Calculated properties

Experimentally, C (Fd-3m) has a smallest direct gap of 7.06 eV (extrapolated to 0 K, by spectroscopic ellipsometry, on type IIa diamond, or 7.14 eV by another analysis of the spectra). Calculations on cubic diamond (C) (+3% shear deformation between [110] and [001]) with DD-r2SCANH yield a calculated minimum vertical band gap of 6.647 eV.

With HSEsol, we obtain for LiScPtSn (space group F4̄3m) (+3% (001) biaxial strain, out-of-plane dimension fixed) a calculated minimum vertical band gap of 1.571 eV.

Calculations on InSbGeS₄ (space group R3m) with r2SCAN+rVV10 yield a calculated minimum vertical band gap of 1.014 eV.

With DFT-HSE06, we obtain for PbNb₂O₆ (space group C2/m) (under biaxial strain of +1.5% in the (001) plane) a calculated minimum vertical band gap of 4.129 eV, a strain energy per atom of 4.144 meV per atom and an average in-plane stress (σ_xx + σ_yy)/2 (tensile > 0) of 2.959 GPa.